Computed values

## ordered Zr$_{0.5}$Ti$_{0.5}$Si$_2$ (space group F222), +1.6% uniaxial strain along [010], other dimensions held
PET-OMat-S (machine-learned potential) results
strain energy: 2.548 meV per atom
uniaxial tensile stress (negative in compression): 3.258 GPa

## ordered Si$_{0.5}$Ge$_{0.5}$ (space group R$\bar{3}$m), +1% uniaxial strain along [11-20]
PBEsol results
lowest zone-center optical phonon frequency (negative if imaginary): 71.95 cm⁻¹

## CeNi2Ga2 (space group I4/mmm)
WC results
electronic DOS in a window of about ±0.2 eV centered on the Fermi energy: 1.551 states/eV per atom
spin polarization near the Fermi level: 25.80 %

## LiCaAlF6 (space group P-31c)
PBE results
effective mass of electrons: 0.59 m_e

## Ta$_3$WC$_4$ (space group Pm$\bar{3}$m)
r2SCAN+D3(BJ)+SOC results
Hill-averaged Poisson ratio: 0.223
isotropic aggregate V$_P$: 6.758 km s⁻¹
transverse wave speed c$_T$ in a polycrystalline solid: 4.033 km s⁻¹
Debye temperature from elastic wave velocities: 601.2 K

## W$_3$SnS$_7$Se (space group P3m1)
GFN1-xTB (tight binding) results
effective mass of electrons: 1.20 m_e

## B1 indium mononitride
PBE+rVV10L results
atomic volume: 13 Å3/atom
experiment: InN (P63mc): volume 15.39 Å³/atom (diffraction)

## ordered Sn$_{0.5}$Si$_{0.5}$O$_2$ (space group Cmmm), +1% uniaxial strain along [001], other dimensions held
PBE results
lowest zone-center optical phonon frequency (negative if imaginary): 149.0 cm⁻¹
ε$_∞$ (isotropic average): 4.218

## PbGe$_5$ (space group C2/m), +3% uniaxial strain along [100], other dimensions held
PBE results
average distance from each atom to its closest neighbor: 2.561 Å
shortest Ge–neighbor distance in the first coordination shell: 2.470 Å
d$_{max}$ from Ge to its first coordination shell: 2.742 Å

## In2AlN3 (space group P-3m1)
PBE results
E$_{form}$: -0.1 eV/atom

## aluminium oxide (Al$_2$O$_3$) (space group R$\bar{3}$)
SevenNet-0 (machine-learned potential) results
atomic volume: 9 Å3/atom
experiment: Al2O3 (R-3c): volume 8.48 Å³/atom (diffraction)

## Heusler Ni$_2$ZnGe, at 3 GPa
r2SCAN results
atomic volume: 12 Å3/atom